First-principles data

Ag₂Br₂Cl₂Hg (C2, No. 5), +1.12% shear strain between [001] and [010]; DFT-HSE06; calculated VBM–CBM gap 2.55 eV
MgHg2ZnTe4 (R3m); DFT-PBEsol (remark: without LO-TO splitting); maximum zone-center phonon frequency (no LO-TO splitting) 258 cm^-1
B₄HfV (Pmma, No. 51), 2 + 2 superlattice; TPSS; mean density of states in a window of roughly ±0.4 eV centred on EF 0.366 states/eV per atom
GaNSc₂Y (P4/mmm, No. 123); DFT-r2SCAN; formation energy from the elements -1.23 eV per atom
Bi₃In₅SnTe (P1, No. 1); optB86b-vdW (remark: doubtful: it includes the strain energy of another functional's geometry); formation energy from the elements 0.01 eV per atom
TaW₃ (Immm, No. 71), +2% biaxial strain in the (001) plane; EAM (force field); atomic volume 16.7 A^3/atom
BiO₃Sc (R3c, No. 161); DFT-r2SCAN; atomic volume 13.8 A^3/atom [experiment: BiO3Sc (C2): volume = 13.73 Å³/atom (diffraction)]
RhSb (P213); MS-B86bl (remark: doubtful: it includes the strain energy of another functional's geometry); formation energy from the elements -0.33 eV per atom
MgZr2Cu (P4mm); HSE12s; calculated VBM–CBM gap 0.00 eV
Cd4S2SeTe (R3m), +0.75% uniaxial strain along [1-100]; DFT-PBEsol; wavenumber of the lowest-lying optical phonon at the Brillouin zone centre (negative if imaginary) 23.87 cm^-1
NiAgAl (Cmcm); optB88-vdW (remark: doubtful: it relaxed to a cell whose proportions differ from the given one's by over 8%); atomic volume 14.7 A^3/atom
NbPV (P6̄2m, No. 189); vdW-DF; mean density of states in a window of roughly ±0.2 eV centred on EF 0.511 states/eV per atom
Pb₃SSeTe (C2/m, No. 12); DFT-HSE06; calculated VBM–CBM gap 0.87 eV
GeInMn₂ (P4/mmm, No. 123); DFT-HSE06 (remark: doubtful: it relaxed to a cell whose proportions differ from the given one's by over 8%); K0 64 GPa
K2ZnSiS4 (I-4); mBEEF; formation energy from the elements -1.17 eV per atom
Ca2MnAg3Ge4 (C222); SevenNet-l3i5 (machine-learned potential); K0 61 GPa